tetragonal AgPbSeF (P4/nmm), (001) in-plane biaxial strain of -1%; GGA-PBEsol; calculated smallest direct gap 1.511 eV
Ti2Pt2Ni2InAl (P-4m2), +1% uniaxial strain along [001], other dimensions held; r²SCAN (remark: without LO-TO splitting); highest zone-center phonon 323 cm-1
tetragonal Ca2Sn2SiP (P4mm); optB88-vdW; volume 27 Å³/atom
orthorhombic AlBr2I (Cmcm); HSE; calculated band gap 1.7 eV
cubic MgGdCu2 (Fm-3m); GGA-PBEsol; density 7.158 g/cm³; mean distance to the nearest neighbour 2.854 Å; lattice constant a 6.592 Å; mean distance from the Gd site to its 8 nearest neighbours 2.854 Å
Sc3As2S (Immm), at 5 GPa; r²SCAN; lowest optical phonon at the zone centre (negative if imaginary) 122.3 cm⁻¹
cubic CdHf3N4 (Pm-3m); GGA-PBEsol; Poisson's ratio (Hill average) 0.254; longitudinal speed of sound in a polycrystal 6.085 km/s; transverse speed of sound in a polycrystal 3.493 km/s; elastic Debye temperature 508.6 K
rhombohedral InAlO3 (R-3); DFT-LDA; calculated smallest direct gap 3.106 eV
tetragonal Cs5AgI4 (I4/mmm); PBEsol+D3(BJ); hole mass (harmonic mean over directions) 0.726 m_e
tetragonal NbRhAl2 (P4/mmm); MS0; volume 15 Å³/atom
Mo3Rh2Co (P-6m2); r²SCAN; magnetic moment 0.2 μB/atom
cubic Mg2Er (Fd-3m); rev-vdW-DF2+U (remark: doubtful); volume 25 Å³/atom [measured: Mg2Er (P63/mmc): volume = 25.20 Å³/atom (diffraction)]